ZnSnBi2 (No. 122) by DFT (LDA) → density of states within about 0.2 eV of the Fermi level 0.108 states/eV per atom
NbC2 (No. 191), cell parameters taken from NbB2 by DFT-PBEsol → density of states within about 0.2 eV of the Fermi level 0.507 states/eV per atom, mean Fermi velocity 7.635 10⁵ m/s
Pt5CoAl4 (No. 123) by BEEF-vdW (remark: doubtful: it relaxed to a cell whose proportions differ from the given one's by over 8%) → density of states within about 0.2 eV of the Fermi level 0.686 states/eV per atom, spin polarisation near the Fermi level -43.48 %, largest spin moment on one atom 1.900 μB
Ba3SrMg4 (P4/mmm), -1.5% uniaxial strain along [001] by DFT (r2SCAN) → density of states within about 0.2 eV of the Fermi level 0.815 states/eV per atom, uniaxial stress, positive in tension -0.292 GPa
LaMnPdSb2 (P4/nmm) by DFT (r2SCAN) → density of states within about 0.2 eV of the Fermi level 0.353 states/eV per atom, spin polarisation near the Fermi level 34.58 %, largest spin moment on one atom 3.792 μB
Ta2WB6 (No. 166), -2% [11-20] uniaxial strain by WC → density of states within about 0.2 eV of the Fermi level 0.349 states/eV per atom
YGaGe (P63/mmc) by AM05 → density of states within about 0.2 eV of the Fermi level 0.317 states/eV per atom
Mn2NbB4 (No. 71) by MS-B86bl → density of states within about 0.2 eV of the Fermi level 0.295 states/eV per atom, spin polarisation near the Fermi level -28.11 %, largest spin moment on one atom 2.186 μB
Li2CaAsP (No. 107), cell parameters taken from Li2BaAsP by SCAN+rVV10 → density of states within about 0.2 eV of the Fermi level 0.074 states/eV per atom
Pt5Ag (P4/mmm), +0.8% biaxial strain in the (100) plane by rSCAN → density of states within about 0.2 eV of the Fermi level 1.358 states/eV per atom
HfVSi (No. 189) by DFT (r2SCAN) → density of states within about 0.2 eV of the Fermi level 0.923 states/eV per atom, spin polarisation near the Fermi level 35.76 %, largest spin moment on one atom 1.235 μB
EuCu2Al (No. 166) by DFT-PBEsol (remark: doubtful) → density of states within about 0.2 eV of the Fermi level 1.243 states/eV per atom
NiPt5 (No. 123) by r2SCAN+SOC → density of states within about 0.2 eV of the Fermi level 1.210 states/eV per atom, largest spin moment on one atom 0.957 μB, largest orbital moment on one atom, in size 0.060 μB
TiTaW4 (No. 216) by SOGGA → density of states within about 0.2 eV of the Fermi level 0.522 states/eV per atom
WCo3 (No. 123) by rVV10+SOC → density of states within about 0.2 eV of the Fermi level 0.987 states/eV per atom, largest spin moment on one atom 1.703 μB, largest orbital moment on one atom, in size 0.062 μB
CaCrO3 (Pm-3m) by PBEsol+SOC (remark: not the ground state) → density of states within about 0.2 eV of the Fermi level 0.778 states/eV per atom, largest spin moment on one atom 1.622 μB, largest orbital moment on one atom, in size 0.046 μB [experiment: CaCrO3 (Pnma): ordered moment = 1.2 μB (for Cr, at a low temperature, by neutron diffraction, on a powder)]
LaGe3 (No. 194) by OFR2 (remark: doubtful) → density of states within about 0.2 eV of the Fermi level 0.344 states/eV per atom
TiFe2Ga (No. 123) by rVV10 → density of states within about 0.2 eV of the Fermi level 0.930 states/eV per atom, mean Fermi velocity 2.091 10⁵ m/s, spin polarisation near the Fermi level -64.14 %, shear modulus (Hill average) 88.56 GPa, Young's modulus (Hill average) 228.4 GPa, elastic constant C11 302.5 GPa
TiMoNi4Ag2 (No. 115) by r2SCAN+rVV10 → density of states within about 0.2 eV of the Fermi level 0.697 states/eV per atom, spin polarisation near the Fermi level 78.89 %, largest spin moment on one atom 1.988 μB
Sc3SiS2 (Immm) by r2SCAN+D3(BJ) → density of states within about 0.2 eV of the Fermi level 0.287 states/eV per atom
RaVSeO6 (No. 149), P = 6 GPa by DFT (r2SCAN) → density of states within about 0.2 eV of the Fermi level 0.225 states/eV per atom
Fe4IrRhSi2 (No. 115) by DFT-PBEsol → density of states within about 0.2 eV of the Fermi level 0.478 states/eV per atom, spin polarisation near the Fermi level -6.78 %, largest spin moment on one atom 2.806 μB
CoPtPd2Si5 (No. 156), -3% [0001] uniaxial strain by rev-vdW-DF2 → density of states within about 0.2 eV of the Fermi level 0.416 states/eV per atom
TiCo4Al3 (No. 139) by MGGAC → density of states within about 0.2 eV of the Fermi level 0.491 states/eV per atom, spin polarisation near the Fermi level 60.39 %, largest spin moment on one atom 0.599 μB